Simulation summary

| compound | space group | system | functional | result | lab value |
|---|---|---|---|---|---|
| Zn₂Cd₃Te₅ | Imm2 | - | HSE12 | calculated smallest direct gap 1.988 eV | Zn0.40Cd0.60Te (alloy, F-43m): band gap = 1.84 eV (film, 4.5 K, exciton photoluminescence plus binding energy) |
| Ag3PS4 | Pmn21 | -0.5% biaxial strain in the (100) plane | HISS | calculated smallest direct gap 2.863 eV | unstrained Ag3PS4 (Pmn21): band gap = 2.43 eV (powder, diffuse reflectance) |
| In5AlAs6 | P3m1 | -1.5% uniaxial strain along [1-100] | hybrid DFT (HSE06) | calculated smallest direct gap 0.645 eV; energy relative to the unstrained cell 1.643 meV/atom; uniaxial stress, positive in tension -1.269 GPa | - |
| BaBO3 | P1 | at 1.5 GPa | DFT (r2SCAN) | calculated smallest direct gap 4.531 eV | - |
| rock-salt cadmium(II) sulfide | Fm-3m | under uniaxial strain of +1% in the [110] direction | hybrid DFT (HSE06) | calculated smallest direct gap 2.651 eV | unstrained CdS (wurtzite, P63mc): band gap = 2.53 eV (300 K) |
| layered perovskite TiLaNaO₄ | - | - | hybrid DFT (HSE06) | calculated smallest direct gap 4.372 eV | - |
| Sn₂Si₃Ge₅ | R3m | [0001]–[1-100] shear strain: +1.5% | r2SCANh | calculated smallest direct gap 0.497 eV; energy relative to the unstrained cell 0.782 meV/atom; shear stress 0.692 GPa | - |
| Zn₄HgSe₂Te₃ | R3m | under uniaxial strain of +1.2% in the [11-20] direction | hybrid DFT (HSE06) | calculated smallest direct gap 0.619 eV | - |
| Zn₂Pb₄Se₃Te₃ | Cm | lattice parameters set to Pb₄Cd₂Se₃Te₃ values | SOGGA | calculated smallest direct gap 0.421 eV | - |
| ZnK₄P₂ | R-3m | - | DFT (r2SCAN) | calculated smallest direct gap 1.403 eV | - |
| BSi₂As | I-42d | - | hybrid DFT (HSE06) | calculated smallest direct gap 0.656 eV | - |
| Be₄KAs₃ | P4/mmm | - | evGW@r2SCAN | calculated smallest direct gap 1.737 eV | - |
| Ra2AsI | R-3m | -2% uniaxial strain along [11-20] | r2SCAN+D3(BJ) | calculated smallest direct gap 1.444 eV | - |
| ZnBeSi₂Sb₃P | P1 | - | evGW0@r2SCAN | calculated smallest direct gap 1.322 eV | - |
| gallium monoxide | Immm | - | DFT (PBEsol) | calculated smallest direct gap 1.818 eV | - |
| TaRhO₄ | I4₁md | - | hybrid DFT (HSE06) | calculated smallest direct gap 2.766 eV | - |
| InGa5Te3Se3 | Cm | -1% uniaxial strain along [010] | DFT (LDA) | calculated smallest direct gap 1.023 eV | - |
| α-PbO2-type germanium oxide | - | - | revM06 | calculated smallest direct gap 6.413 eV | GeO2 (rutile, P42/mnm): band gap = 4.68 eV (10 K, optical absorption) |
| In4AlAs5 | I-4 | on the lattice of In4AlP5 | GW (G₀W₀@HSE06) | calculated smallest direct gap 1.637 eV | - |
| B₅N₄P | I-4 | under uniaxial strain of +1.6% in the [001] direction | hybrid DFT (HSE06) | calculated smallest direct gap 4.781 eV | - |
| Zn₄CdS₃Te₂ | R3m | pressure: 2 GPa | DFT (PBEsol) | calculated smallest direct gap 0.351 eV | - |
| Ga₄P₃As | P3m1 | - | hybrid DFT (HSE06) | calculated smallest direct gap 1.826 eV | - |
| PtSnS | Pca21 | - | DD-r2SCANH | calculated smallest direct gap 1.212 eV | - |
| SrAsH | R3m | - | rMGGAC | calculated smallest direct gap 2.283 eV | - |